| Crystal | Space group | Functional | Volume [Å³/atom] | experiment |
|---|---|---|---|---|
| InNiLa2O6 | Pmc2_1 | r2SCAN+U | 12.9 | - |
| CaNF | C2 | r2SCAN | 13.2 | - |
| Fe4MnCaO8 | F-43m | r2SCAN+U | 11.7 | - |
| Ti2HfN4 | R-3m | r2SCAN | 11.8 | - |
| Li2Lu3Si3 | Cmcm | r2SCAN | 19.0 | - |
| AgCu2P2 | P1 | r2SCAN+rVV10 | 15.4 | - |
| Al2Mn4MoTa | P4/mmm | r2SCAN | 14.6 | - |
| Cd2PbAs2 | P-3m1 | r2SCAN+rVV10 | 25.0 | - |
| In2B | R-3m | r2SCAN | 21.0 | - |
| Ta5Si6 | P4/mbm | r2SCAN | 15.1 | - |
| CrCuS2 | R3m | r2SCAN | 16.3 | volume = 16.20 Å³/atom (4 K, diffraction) |
| WNbS5 | Pm | r2SCAN+rVV10 | 20.1 | - |
| Rh2WO7 | P21/c | r2SCAN+rVV10 | 11.0 | - |
| Na3CoO7C2 | P1 | r2SCAN+U | 13.2 | - |
| HfPdBi2Se6 | P-3m1 | r2SCAN+rVV10 | 25.8 | - |
| Al2FeTa | Cm | r2SCAN | 14.5 | - |
| In2MgSrO5 | Pnnm | r2SCAN | 13.0 | - |
| BeGe2P2 | P222 | r2SCAN+rVV10 | 18.4 | - |
| La5Ni2As | P21/c | r2SCAN | 27.4 | - |
| Al5Sb4P | Pna2_1 | r2SCAN+rVV10 | 27.1 | - |
| HgAs2S4 | P1 | r2SCAN | 26.0 | - |
| ScAsF8 | P2_1/c | r2SCAN+rVV10 | 14.6 | - |
| RhRb3O2 | P4_12_12 | r2SCAN | 25.3 | - |
| CdAg2SiS4 | Pmn2_1 | r2SCAN+rVV10 | 21.9 | - |
| GaInMn6Zr2Hf2 | R-3m | r2SCAN | 17.3 | - |
| CaIn3Ge4 | P3 | r2SCAN | 25.0 | - |
| SrPbLa2Ni2Ru2O12 | P-1 | r2SCAN | 12.1 | - |
| Rh2O3 | Immm | r2SCAN | 11.4 | - |
| SnGaV2 | P-6m2 | r2SCAN | 19.0 | - |
| Y5B | Cmcm | r2SCAN | 28.5 | - |
| Ba2Mn2O5 | C2 | r2SCAN | 14.3 | - |
| OsCd3O6 | Ia-3 | r2SCAN | 13.2 | - |